Within DD-r2SCANH, silicon at the bismuth position (Si_Bi) in tetradymite (Bi2Te2S) (on 1 of 14 sublattice sites) is found to have a theoretical maximum gap around the Fermi energy of 0.418 eV, a theoretical energy separation between the highest filled and lowest empty states of 0.418 eV, a net magnetic moment of the simulation cell (spin only) of 1 μ_B and a maximum local spin moment of 0.280 μ_B. Experiment gives undoped Bi2Te2S (R-3m) a band gap of 0.22 eV (polycrystal, from the Seebeck coefficient against temperature). Within HSE06 hybrid DFT, Ca6Sn2NF (#225) is found to have a theoretical maximum gap around the Fermi energy of 0.611 eV and a theoretical energy separation between the highest filled and lowest empty states of 0.611 eV. 3R-molybdenum disulfide was studied in HISS, where its theoretical maximum gap around the Fermi energy equals 1.460 eV and its theoretical energy separation between the highest filled and lowest empty states equals 1.460 eV. Within WC, a neutral O vacancy (site 7 of 8) in ζ-V2O5 (C2/m) (42-atom cell) is found to have a theoretical maximum gap around the Fermi energy of 1.412 eV and a theoretical energy separation between the highest filled and lowest empty states of 0.000 eV. In experiments on undoped V2O5 (Pmmn), the band gap is 2.2 eV. Sulfur at the oxygen position (S_O) (site 3 of 3) in huntite-type LaFe3B4O12 (doped with 8.33% sulfur) was studied in HSE06 hybrid DFT (remark: not the ground state), where its theoretical maximum gap around the Fermi energy equals 2.647 eV, its theoretical energy separation between the highest filled and lowest empty states equals 2.647 eV, its net magnetic moment of the simulation cell (spin only) equals 15 μ_B and its maximum local spin moment equals 4.189 μ_B. Neutral scandium on the tin site (Sc_Sn) (site 2 of 2) in ScAgSn2Se4 (#10) (32-atom simulation cell) was studied in DFT (PBEsol), where its theoretical maximum gap around the Fermi energy equals 0.377 eV and its theoretical energy separation between the highest filled and lowest empty states equals 0.000 eV. A neutral selenium vacancy defect (v_Se) (site 2 of 4) in WMo3Se8 (#44) (24-atom simulation cell) was studied in CAM-B3LYP, where its theoretical maximum gap around the Fermi energy equals 2.631 eV and its theoretical energy separation between the highest filled and lowest empty states equals 2.631 eV. Within r2SCAN meta-GGA, nitrogen at the oxygen position (N_O) (site 5 of 8) in Mg2Sc3GaO8 (#8) (on 1 of 16 sublattice sites) is found to have a theoretical maximum gap around the Fermi energy of 2.105 eV and a theoretical energy separation between the highest filled and lowest empty states of 1.253 eV.